| crystal | space group | case | method | theoretical band gap E_g [eV] | measured |
|---|---|---|---|---|---|
| SrCu₂O₂ | I4₁/amd | +0.5% biaxial strain in the (001) plane | hybrid DFT (HSE06) | 3.25 | unstrained SrCu2O2 (I41/amd): band gap 3.3 eV |
| Li₂In₂STe₃ | C2 | - | hybrid DFT (HSE06) | 2.24 | - |
| Mo2CP | P63/mmc | on the lattice of V2CP | DFT (r2SCAN) | 0.00 | - |
| Ni2VPO7 | Cm | - | DFT (r2SCAN) | 1.84 | - |
| K₂CaCdSb₂ | P4̄m2 | +2.4% uniaxial strain along [100] | AM05 | 0.72 | - |
| MgIrGa | I4mm | -1% biaxial strain in the (001) plane | hybrid DFT (HSE06) | 0.00 | - |
| TaAl₄ | I4/m | - | LDA (VWN) | 0.00 | - |
| Ti₆ReMoNi₄ | I4/mmm | - | hybrid DFT (HSE06) | 0.00 | - |
| AgCuS | P6₃/mmc | - | HSE03 | 0.00 | AgCuS (room-temperature orthorhombic (beta), Cmc21): band gap 1.25 eV (powder, 300 K, diffuse reflectance) |
| Al₆P₅As | C222 | at 1 GPa | hybrid DFT (HSE06) | 2.14 | - |
| TiTa3C2P2 | P3m1 | - | HSE03+SOC | 0.00 | - |
| B2 VRu | Pm-3m | +1% biaxial strain in the (110) plane | DFT (LDA) | 0.00 | unstrained VRu (CsCl type, Pm-3m): band gap 0 eV (a metal, no gap) |